At the PBE level, monoclinic ordered CdSe<sub>0.2</sub>Te<sub>0.8</sub> in #12 shows an average volume per atom of 27.9 A^3/atom.
According to PBE+U, orthorhombic MoMnAgO<sub>4</sub> in #74 has an average volume per atom of 13.6 A^3/atom.
According to PBE+D3(BJ), Al2B2N3Sb in P3m1 has an average volume per atom of 14.1 A^3/atom.
According to SevenNet-l3i5 (machine-learned potential), CuPt-ordered InP<sub>0.5</sub>As<sub>0.5</sub> in #160 has an average volume per atom of 28.0 A^3/atom.
According to PBEsol, orthorhombic ordered Ba<sub>0.5</sub>Sr<sub>0.5</sub>Zr<sub>0.5</sub>Hf<sub>0.5</sub>O<sub>3</sub> in #47 has an average volume per atom of 14.2 A^3/atom.
At the PBE level, BaSrBi6 in P4/mmm (-2% uniaxial strain along [100]) shows an average volume per atom of 34.3 A^3/atom.
At the PET-OMAD-S (machine-learned potential) level, hexagonal ordered Na<sub>0.5</sub>Li<sub>0.5</sub>S in #194 (+0.8% axial strain in the [1-100] direction) shows an average volume per atom of 19.1 A^3/atom.
At the PET-OMat-S (machine-learned potential) level, orthorhombic Sn<sub>3</sub>TiS<sub>8</sub> in #65 (at 1.5 gigapascals) shows an average volume per atom of 21.8 A^3/atom.
At the MACE-MPA-0+D3(BJ) (machine-learned potential) level, trigonal Ti<sub>3</sub>SrBa<sub>2</sub>O<sub>9</sub> in #156 (+2% axial strain in the [1-100] direction) shows an average volume per atom of 12.9 A^3/atom.
At the PBEsol level, BaCaGa2Bi2 in P2/m (-1.2% uniaxial strain along [100]) shows an average volume per atom of 30.1 A^3/atom.
According to MACE-MPA-0 (machine-learned potential), rock-salt AlAs has an average volume per atom of 18.4 A^3/atom. Measurements on AlAs (F-43m) find a volume of 22.67 Å³/atom (diffraction).
According to PET-OMat-S (machine-learned potential), GaAlN2 in P3m1 has an average volume per atom of 11.2 A^3/atom.